Computed values

Formula	Space group	System	Theory	Theoretical largest eigenvalue gap in the neighborhood of the Fermi level [eV]	Theoretical occupied-unoccupied gap [eV]	measured
orthorhombic Cs5Nb2S4Cl9	Immm	Zr_Nb defect, site fraction 1/4	r2SCAN+D3(BJ)-ATM	1.130	1.130	-
trigonal Hf3Zr2S6Se4	P3m1	O_i (q = 0) defect, cell size N_atoms = 45	r2SCAN0	1.679	1.679	-
lutetium oxybromide (LuOBr)	-	2D sheet	WC	3.713	3.713	-
stannite copper cadmium germanium selenide	I-42m	Sb_Se defect, site fraction 1/16	DFT-HSE06	0.264	0.000	undoped Cu2CdGeSe4 (tetragonal stannite, I-42m): band gap 1.2 eV (single crystal, 300 K, optical absorption)